When Mn2Be6SnAs6 [P-31m] is calculated with HSE, the theoretical smallest direct band-gap energy Eg,dir is 0.60 eV.
When rhombohedral Li2HfMoO6 [R3, No. 146] is calculated with r2SCANh, the formation energy per atom is -2.67 eV/atom.
When trigonal Cu11Zn3GeS15 [P31m, No. 157] is calculated with r²SCAN, the cell volume per atom is 17.7 A^3/atom.
We ran r2SCAN0 on K2PbF6 [P-3m1] and found that its theoretical smallest direct band-gap energy Eg,dir is 7.05 eV, its ρ is 4.69 g/cm^3 and its formation energy ΔEcp relative to the most competing phases is -9 meV atom⁻¹.
When orthorhombic Bi2O3 [Pccn, No. 56] is calculated with HSE, the theoretical band-gap energy is 3.19 eV. Measurements on Bi2O3 (monoclinic alpha (JCPDS 71-2274), P21/c) find a band gap of 2.79 eV (powder, UV-vis diffuse reflectance).
We ran r2SCAN+rVV10 on a (111) slab of monoclinic Na2InAlSn4 [Cc, No. 9] (remark: may be polar) and found that its γ_surf is 0.67 J/m^2.
We ran r²SCAN on tetragonal WMo2Tc3Al [P4/nmm, No. 129] and found that its ρ is 11.10 g/cm^3, its formation energy ΔEcp relative to the most competing phases is 23 meV atom⁻¹, its cohesive energy per atom is 6.13 eV/atom and its density of states at the Fermi energy is 0.59 per eV per atom.
When Zn5Ga12O2N14 [Imm2] is calculated with r²SCAN, the net spin moment is 0.00 Bohr magnetons per atom.
When Tl3AsSe3 [P213] (temperature: 600, bands: hse06, carriers: holes, doping: 19) is calculated with AMSET without the carriers' screening of phonons (r2SCAN's bands fitted to HSE06's, with spin-orbit coupling), the Seebeck coefficient calculated with AMSET at 600 K and a hole concentration of 10¹⁹ cm⁻³ is 524 μV K⁻¹, the maximum p-type power factor at 600 K from AMSET is 8.5 μW/(cm K²), the maximum p-type power factor along the best axis at 600 K from AMSET is 8.5 μW/(cm K²), the p-type power factor anisotropy at 600 K (AMSET, best-axis peak over worst-axis value at the same doping) is 1.0 and the figure of merit zT at 600 K and optimal hole doping, using an assumed value of κl is 0.42.
We ran PBEsol, with the gap widened to HSE06's on InSe [R3m] and found that its optical dielectric constant ε∞ with the gap opened to match HSE06 is 7.5 and its static dielectric constant with the band gap corrected to the HSE06 value is 9.9.
We ran r2SCAN+rVV10 on monoclinic CsAgIn2Te4 [C2/c, No. 15] and found that its formation energy per atom is -0.62 eV/atom.
When orthorhombic PbPoO3 [Pna21, No. 33] is calculated with r2SCAN+rVV10, the ρ is 9.32 g/cm^3, the formation energy ΔEcp relative to the most competing phases is 40 meV atom⁻¹ and the cohesive energy per atom is 3.98 eV/atom.
When LaLuO3 [Pnma] is calculated with HSE, the theoretical smallest direct band-gap energy Eg,dir is 6.36 eV, the theoretical band gap including spin-orbit coupling is 6.33 eV, the ρ is 8.19 g/cm^3 and the formation energy ΔEcp relative to the most competing phases is 9 meV atom⁻¹. Experiment gives it an optical gap of 5.6 eV (perovskite).
When A15 Nb3Bi is calculated with r²SCAN, the theoretical band-gap energy is 0.00 eV. In experiments on Nb3Bi (Pm-3n), the band gap is 0 eV (A15, a metal, no gap).
When rhombohedral LiMoO3 [R3c, No. 161] is calculated with r²SCAN, the ρ is 4.90 g/cm^3, the formation energy ΔEcp relative to the most competing phases is 68 meV atom⁻¹, the cohesive energy per atom is 5.34 eV/atom and the density of states at the Fermi energy is 0.29 per eV per atom.
When cubic Zn8TeSe7 [F-43m, No. 216] is calculated with a photodiode's simulation (drift-diffusion, with HSE06's gap and AMSET on r2SCAN's bands), the bandwidth-efficiency product is 0.00 GHz and the QE (λ = 670 nm) is 0.00 %.